Computed values

crystal  case  lab value  method  calculated minimum vertical band gap [eV]
epsilon-indium(II) selenide  ultrathin sheet, thickness 1 layer  InSe (P-6m2): optical gap 1.9 eV (film, 2 layers, 300 K, photoluminescence)  PBE+D3  1.747